1. Ti2CuAl (Pmmm): LDA DOS within ~0.2 eV of EF 0.898 states/eV per atom, average Fermi velocity 3.398 10⁵ m/s
2. hexagonal BN, under an applied pressure of 8 GPa: r2SCAN+rVV10 volume 7.8 Å³ per atom; vs lab value: BN (P63/mmc) at ambient pressure: volume 9.04 Å³/atom (diffraction)
3. nickel boride (Ni2B) (I4/mcm), (001) biaxial strain, ε = +2%: HSE03 calculated E_gap 0.00 eV; vs lab value: unstrained Ni2B (I4/mcm): band gap 0 eV (metallic, no gap)
4. Cd2Mg2S3Se (Pmm2): r²SCAN lowest Γ-point phonon frequency excluding acoustic modes (imaginary reported as negative) 46.35 cm⁻¹, average high-frequency dielectric constant 4.692, isotropically averaged refractive index n(λ → ∞) 2.166